First-principles data

- orthorhombic LiIrB [Pnma]: r2SCAN volume per atom 11 Å³/atom; vs lab value: LiIrB (Fddd): volume 12.21 Å³/atom (diffraction)
- rhombohedral Mn4TaS8 [R-3m]: PBEsol volume per atom 17 Å³/atom
- monoclinic CuAl2Si4O12 [C2]: r2SCAN volume per atom 22 Å³/atom
- orthorhombic TlScThF8 [Amm2]: r2SCAN+rVV10 volume per atom 16 Å³/atom
- rhombohedral Rb2HgF4 [R3m]: HSE06 volume per atom 22 Å³/atom
- Na2ZnS2 [Ibam]: r2SCAN+rVV10 volume per atom 20 Å³/atom
- BaPb2WO6 [R-3]: HSEsol volume per atom 16 Å³/atom
- tetragonal Cs2Ag2ZrTe4 [P4_2/mcm]: PBE volume per atom 38 Å³/atom; vs lab value: Cs2Ag2ZrTe4 (C222): volume 35.74 Å³/atom (diffraction)
- orthorhombic LiBH4 [Cmc2_1]: r2SCAN volume per atom 8 Å³/atom
- cubic ZnCo2Se4 [Fd-3m]: r2SCAN volume per atom 18 Å³/atom
- AsPH4Cl2 [Cm]: r2SCAN+D4 volume per atom 18 Å³/atom
- hexagonal CsLiS [P6_3/mmc]: r2SCANh volume per atom 28 Å³/atom
- tetragonal Mn2Rh4AlSi [I4_1/amd]: r2SCAN volume per atom 13 Å³/atom
- brannerite-type CdV2O6 [C2/m]: r2SCAN+rVV10 volume per atom 12 Å³/atom; vs lab value: volume 12.01 Å³/atom (diffraction)
- monoclinic ScPS4 [C2/m]: r2SCAN+rVV10 volume per atom 23 Å³/atom
- Li3AlP2 [Ibam]: r2SCAN volume per atom 16 Å³/atom
- La3SbSe2 [P63/mmc]: r2SCAN+rVV10 volume per atom 30 Å³/atom
- orthorhombic Cs2AgAlC6 [Pmm2]: r2SCAN volume per atom 24 Å³/atom
- rhombohedral PbMg(CO3)2 [R-3]: r2SCAN+rVV10 volume per atom 11 Å³/atom
- tetragonal LiF·2H2O [I-42d]: r2SCAN+rVV10 volume per atom 8 Å³/atom
- monoclinic Na2CaTi2O5 [C2/m]: r2SCAN volume per atom 11 Å³/atom
- tetragonal PdXe2F2 [I4/mmm]: r2SCAN volume per atom 33 Å³/atom
- tetragonal Sr2MgMn2As2O2 [I4/mmm]: r2SCAN volume per atom 18 Å³/atom
- orthorhombic Na2Fe3As4 [Ibam]: r2SCAN volume per atom 19 Å³/atom